| Formula | Symmetry | System | Functional | Remark | Result | measured |
|---|---|---|---|---|---|---|
| Al2 N1 P1 | R3m | (11-20)-oriented surface, 5.2 Å slab | HSE | - | calculated Eg^dir 1.703 eV | - |
| Ag1 Ga1 P2 S6 | C2 | - | N12-SX | - | calculated Eg^dir 2.429 eV; mh* (harmonic average over directions) 0.887 m_0 | - |
| strontium nickelate (SrNiO3) | Pnma | (001)-oriented surface, 5.3 Å slab | r²SCAN | - | calculated Eg^dir 0.401 eV | - |
| Mg2 N2 Zn1 | I4/mmm | (110)-oriented surface, 8.8 Å slab | rev-vdW-DF2 | - | calculated Eg^dir 1.100 eV | - |
| antimony telluride (Sb2Te3) | P-3m1 | two-dimensional structure, thickness 1 layer | optB88-vdW | - | calculated Eg^dir 0.945 eV | - |
| In2AsSb | Pmc21 | (110) surface, 15.4 Å film | HSEsol | - | calculated Eg^dir 0.856 eV | InAs0.50Sb0.50 (alloy, zinc blende, F-43m): band gap 0.11 eV (film, 5 K, magneto-infrared transmission) |
| Cu2 S3 Si1 Te1 Zn1 | Cm | (010)-oriented surface, 11.3 Å slab | TM | - | calculated Eg^dir 1.593 eV | - |
| ordered Cd0.25Zn0.75O | I-42m | (100)-oriented surface, 7.0 Å slab | HSE | - | calculated Eg^dir 1.642 eV | Cd0.25Zn0.75O (alloy, P63mc): band gap 2.46 eV (film, near-band-edge luminescence) |
| ordered PbS0.4Se0.6 | Immm | (010)-oriented surface, 12.1 Å slab | HSE | - | calculated Eg^dir 1.697 eV | - |
| Bi1 O3 Y1 | R-3 | (0001)-oriented surface, 4.9 Å slab | HSE | - | calculated Eg^dir 2.765 eV | Bi1 O3 Y1 (defective fluorite-type cubic, Fm-3m): smallest direct gap 3.6 eV (film, spectroscopic ellipsometry and optical transmission) |
| strontium hexafluorogermanate (SrGeF6) | R-3m | - | BEEF-vdW | - | calculated Eg^dir 6.085 eV | - |
| ordered GeS0.5Te0.5 | P2_1/m | (100)-oriented surface, 5.8 Å slab | HSEsol+SOC | doubtful: the cell's symmetry or starting geometry may have kept it from a lower structure | calculated Eg^dir 1.335 eV | - |